First-principles data

Calculations on Ag3SnP7 (space group P21/m) with PBE+D3(BJ) (remark: doubtful: it includes the strain energy of another functional's geometry) yield a formation energy of -0.1 eV/atom. Calculations on Li6MgCl8 (space group Fm-3m) with LDA yield a lowest ω_opt(Γ) (< 0 if imaginary) of 122.5 1/cm. With PBE, we obtain for aluminum monoxycarbide (space group P-6m2) a formation energy of -1.2 eV/atom. Calculations on Pd3Co3Si2Ge (space group Pm) with MACE-MPA-0 (machine-learned potential) yield a lowest ω_opt(Γ) (< 0 if imaginary) of 67.35 1/cm. Calculations on VBrCl (space group Cm) (pressure: 2 GPa) with r²SCAN+D3(BJ) (remark: doubtful: differences from other cells or methods may come from unequal k-meshes, smearings or other settings) yield a maximum site-projected spin moment of 2.389 μ_B. With r2SCAN, we obtain for Mo3SnS8 (space group P-6m2) (remark: doubtful: it includes the strain energy of another functional's geometry) a formation energy of -0.7 eV/atom. Calculations on CdInAlO4 (space group R3m) (under biaxial strain of -0.8% in the (11-20) plane) with PBEsol (remark: doubtful) yield a directional harmonic mean hole mass ⟨1/m_h*⟩⁻¹ of 2.562 m_e. Calculations on TaMoW2 (space group Pmmm) with SCAN yield a calculated band gap E_g of 0.0 eV. With PBEsol, we obtain for tin dioxide (space group P3221) a low-frequency dielectric constant of 8. Measurements on SnO2 (P42/mnm) find a static permittivity of 9 (ceramic). With MACE-MPA-0 (machine-learned potential), we obtain for MgZnSn2O6 (space group R3) (-1.5% biaxial strain in the (0001) plane) a strain energy E_s of 5.577 meV per atom and an average in-plane normal stress (+ tensile, − compressive) of -5.127 GPa. Calculations on NaYSe2 (space group R-3m) (in the NaYS2 lattice) with PBE yield a lowest ω_opt(Γ) (< 0 if imaginary) of 142.7 1/cm. Calculations on Ti5Al2C3 (space group R-3m) with PBEsol yield a formation energy of -0.8 eV/atom. Calculations on ordered WSe0.25S1.75 (space group Cm) (under biaxial strain of -2.4% in the (100) plane) with HSE06@PBE yield a calculated band gap E_g of 1.4 eV. Calculations on hcp sodium with PBE yield a basal-plane resistivity scaling figure of merit (ρ_0λ) of 14.12 10⁻¹⁶ Ω m² and a ρ × λ parallel to the c axis of 14.09 10⁻¹⁶ Ω m². With PBEsol, we obtain for BeLa3PS4 (space group P-43m) (-1% biaxial strain in the (001) plane) a ρ of 4.372 g/cm³, a nearest-neighbor distance averaged over all atoms of 2.439 Å, a shortest S nearest-neighbour distance of 2.078 Å, a longest S–neighbour distance in the first coordination sphere of 2.078 Å and an ε_zz (z normal to the (001) plane) of 1.145 %. Calculations on WTaSi2 (space group Pmc21) with r2SCAN yield a ρ of 11.89 g/cm³, a nearest-neighbor distance averaged over all atoms of 2.508 Å, a unit cell dimension a of 4.094 Å, a cell length b of 4.799 Å, a lattice parameter c of 5.985 Å and a mean distance d_avg of the 7 nearest atoms from the Ta site of 2.606 Å. With PBE, we obtain for TiMoN2 (space group P-6m2) (pressure: 3 GPa) a D(E) averaged from about 0.2 eV below to about 0.2 eV above E_F of 0.341 states/eV per atom and an avg. Fermi velocity v_F of 2.053 10⁵ m/s. With rev-vdW-DF2, we obtain for ordered PbSe0.2Te0.8 (space group I4/mmm) a calculated direct band gap of 0.460 eV. Calculations on YScGaN3 (space group P3m1) with PET-MAD-S 1.6 (machine-learned potential) yield a modulus of rigidity (Hill average) of 83.84 GPa, a polycrystalline Young's modulus (Hill) of 218.9 GPa, a stiffness matrix element C11 of 346.9 GPa, a stiffness matrix element C12 of 135.1 GPa, a stiffness matrix element C13 of 86.85 GPa and a stiffness matrix element C33 of 375.8 GPa. Calculations on a sheet of Ti2SSe3 (on the lattice of Sn2SSe3) with PBEsol yield an ionization energy of 6.0 eV. Calculations on Mn2ZnTe3 (space group P-3m1) with HSEsol yield a calculated band gap E_g of 0.0 eV. With MACE-MPA-0 (machine-learned potential), we obtain for B3 zinc oxide (+3.6% shear, axes [001] and [110]) a strain energy E_s of 3.279 meV per atom and a τ of 2.365 GPa. With PBE, we obtain for CoNiCu (space group P3m1) a magnetic moment per atom of 0.7 μ_B/atom. With PBEsol, we obtain for AgSi3 (space group P63/mmc) a V/N of 16 Å3/atom. With r²SCAN+D3(BJ), we obtain for InB5N6 (space group P-62m) a calculated band gap E_g of 2.7 eV. With GFN1-xTB (tight binding), we obtain for fcc iridium (space group Fm-3m) a polycrystalline P-wave velocity of 4.127 km s⁻¹, a shear sound speed (polycrystalline) of 2.264 km s⁻¹ and a θ_D from the mean sound velocity of 303.2 K. Experiment gives it a longitudinal speed of sound of 5.38 km/s (298 K), a transverse speed of sound of 3.145 km/s (298 K, quasi-isotropic) and a Debye temperature of 420 K (low-temperature value). With LDA (VWN), we obtain for MgCd2TeO6 (space group Fm-3m) a D(E) averaged from about 0.2 eV below to about 0.2 eV above E_F of 0.024 states/eV per atom. Calculations on B1 cadmium selenide with PBEsol yield a ρ of 7.150 g/cm³, a nearest-neighbor distance averaged over all atoms of 2.811 Å, a unit cell dimension a of 5.623 Å and a mean distance d_avg of the 6 nearest atoms from the Se site of 2.811 Å. Measurements on CdSe (cadmoselite, wurtzite type, P63mc) find a density of 5.66 g/cm³ (X-ray density). With LDA, we obtain for VHf2Se6 (space group P-3m1) a D(E) averaged from about 0.2 eV below to about 0.2 eV above E_F of 0.311 states/eV per atom, a spin polarisation near the Fermi level of 56.80 % and a maximum site-projected spin moment of 1.202 μ_B. Calculations on Cu3Al (space group Pmmn) (under biaxial strain of -3% in the (001) plane) with r2SCAN yield a unit cell dimension a of 4.066 Å, a cell length b of 4.979 Å, a lattice parameter c of 4.611 Å, a ρ of 7.742 g/cm³, a nearest-neighbor distance averaged over all atoms of 2.485 Å and a shortest Al nearest-neighbour distance of 2.490 Å. With r²SCAN+D3(BJ), we obtain for ordered InSe0.5S0.5 (space group P63mc) (remark: doubtful: it includes the strain energy of another functional's geometry) a formation energy of -0.7 eV/atom. With PBEsol, we obtain for cubic SrVO3 (space group Pm-3m) (no spin) a V/N of 11 Å3/atom. In experiments on SrVO3 (Pm-3m), the volume is 11.35 Å³/atom (diffraction).